First-principles data

According to evGW@r²SCAN, neutral Ga on the In site (GaIn) (site 1 of 2) in In2Ga2Al3Sb7 [P1] (28-atom cell) has a calculated max. energy gap near E_F of 1.163 eV and a calculated HOMO-LUMO gap of 1.163 eV.
At the RS-DDH level, Re substituting for Zn in zinc-blende ZnS [F-43m] (12.5% Re) shows a calculated max. energy gap near E_F of 1.211 eV, a calculated HOMO-LUMO gap of 0.000 eV, a net μ_spin per cell of 1 Bohr magnetons and a maximum local spin moment of 0.645 Bohr magnetons. Measurements on undoped ZnS (β, zincblende, F-43m) find a band gap of 3.84 eV.
According to GW (G0W0@HSE06), Fe-site Mn (MnFe) in KFeO2 [I-42d] (1 in 8) has a calculated max. energy gap near E_F of 4.500 eV and a calculated HOMO-LUMO gap of 4.500 eV.
According to r²SCAN, cubic ZnO2 has a calculated max. energy gap near E_F of 2.884 eV and a calculated HOMO-LUMO gap of 2.884 eV. When ZnO2 (Pa-3) is measured, the band gap is 4.6 eV (nanostructure, optical absorption).